DFT results

Crystal, Space group, System, experiment, Theory, Remark, Result
wurtzite AlN, P63mc, +0.5% uniaxial strain along [1-100], "unstrained AlN (hexagonal, P63mc): static permittivity 8.9 (at 1 MHz)", DFT-PBEsol, -, static k value 8.7
Co3Sn2, R-3m, +4.5% biaxial strain in the (0001) plane, -, DFT-PBEsol, -, ε_⊥ (normal to the (0001) plane) -2.633 %
VSe2, P-3m1, -, -, DFT (LDA), not the ground state; doubtful, net magnetization 0.00 μ_B/atom
ScGaAlN3, P3m1, -, -, MACE-MPA-0 (machine-learned potential), -, ΔH_f -1.04 eV/atom
CrFePd6, I4mm, -, -, DFT (LDA), "doubtful: the run may have ended in a false, metastable or unconverged electronic or spin state", volume 13.4 A^3/atom
Cd6ZnS7, Cm, -, -, DFT-PBE, -, hole effective mass (harmonic mean over directions) 0.312 mₑ
In3Al4P3As4, R3m, -, -, DFT-r2SCAN, -, calculated E_g (direct) 1.394 eV
SrZnAsI, Pmm2, -, -, HSE06@PBE, -, calculated E_g (direct) 2.163 eV
TiSiCSn, Pmn21, -, -, DFT-r2SCAN, doubtful: it includes the strain energy of another functional's geometry, ΔH_f 0.12 eV/atom
Li2BiAsF12, P-1, -, -, DFT-PBE, -, ΔH_f -2.27 eV/atom
Mg2TiSiO6, R3, -1.6% biaxial strain in the (10-10) plane, -, DFT-PBE, -, volume 9.5 A^3/atom
BP, P-6m2, -, "BP (phase not stated): formation enthalpy -27.6 kcal/mol (298 K, crystalline, fluorine bomb calorimetry)", rev-vdW-DF2, -, ΔH_f -0.02 eV/atom
SmLaSb2Te2, P4mm, -, -, PET-OMat-S (machine-learned potential), -, G_VRH 15.69 GPa; Young's modulus (Voigt–Reuss–Hill average) 42.88 GPa; single-crystal elastic constant C11 95.07 GPa; single-crystal elastic constant C12 48.24 GPa; single-crystal elastic constant C13 27.04 GPa; single-crystal elastic constant C33 90.76 GPa
AlCu, P4/mmm, -, AlCu (C2/m): volume 14.03 Å³/atom (diffraction), PET-OMat-S (machine-learned potential), doubtful: it relaxed to a cell whose proportions differ from the given one's by over 8%, volume 13.3 A^3/atom
HfO2, P42/nmc, -, HfO2 (P21/c): volume 11.53 Å³/atom (diffraction), DFT-PBE, -, volume 11.3 A^3/atom
ordered PtGe0.5Si0.5, P4/mmm, P = 2 GPa, -, PET-OMat-S (machine-learned potential), -, volume 15.5 A^3/atom
IrPt3Si4, Pm, -, -, DFT-PBEsol, -, "near-Fermi-level density of states (DOS, window half-width ≈ 0.2 eV) 0.228 states/eV per atom"
Bi2ScAlO6, P4/mmm, cell parameters taken from Bi2FeAlO6, -, DFT-PBE, -, average nearest-neighbor distance ⟨d_NN⟩ 2.012 Å; ⟨d⟩ from the Sc site to its 6 NNs 1.965 Å
HoAuSn, F-43m, +1% biaxial strain in the (001) plane, unstrained HoAuSn (F-43m): volume 24.22 Å³/atom (diffraction), MACE-MPA-0 (machine-learned potential), -, volume 25.4 A^3/atom
Zn2GeGa5, P3m1, -, -, DFT-r2SCAN, -, calculated electronic band gap 0.00 eV
ordered Mg0.6Zn0.4O, I4/mmm, -, -, DFT-PBEsol, -, ΔH_f -2.21 eV/atom
Sr2MnO4, I4/mmm, "+2% uniaxial deformation along [110], cell otherwise fixed", -, DFT-PBEsol, -, net magnetization 0.00 μ_B/atom
ordered InSe0.75S0.25, -, "free-standing 2D crystal, isotropic in-plane strain of +0.8%", -, DFT-r2SCAN, -, electron band mass 0.21 mₑ
LiPO2, P3m1, -, -, PBE+rVV10L, -, electron band mass 1.20 mₑ
Mo6C5, C2/m, -, -, DFT-PBE, -, ΔH_f -0.02 eV/atom
CaFBr, P4/nmm, cell parameters taken from CaFCl, -, DFT-PBEsol, without LO-TO splitting, top zone-centre optical mode 352 1/cm
LaSi2TaO8, I-4m2, -, -, DFT-r2SCAN, -, single-crystal elastic constant C33 469.7 GPa; single-crystal elastic constant C44 61.23 GPa
rock-salt LaTe, Fm-3m, -, -, DFT-PBEsol, -, single-crystal elastic constant C44 7.46 GPa; Poisson's ratio (Voigt–Reuss–Hill average) 0.338
RuVO4, Cmmm, "(001) biaxial strain, ε = +1%", -, PBEsol+U, -, "near-Fermi-level density of states (DOS, window half-width ≈ 0.2 eV) 0.537 states/eV per atom; strain energy per atom 2.284 meV atom⁻¹; average in-plane stress (σ_xx + σ_yy)/2 (tensile > 0) 4.356 GPa"
LuYTa2O8, C2, -, -, DFT-PBE, without LO-TO splitting, top zone-centre optical mode 793 1/cm
ordered In0.5Ga0.5N, P63mc, P = 2 GPa, -, DFT-PBEsol, doubtful: the gap is so narrow that the bands may be inverted, electron band mass 0.08 mₑ
Nb4CN3, Pm, "(100) biaxial strain, ε = -1.5%", -, DFT (LDA), -, "near-Fermi-level density of states (DOS, window half-width ≈ 0.2 eV) 0.454 states/eV per atom"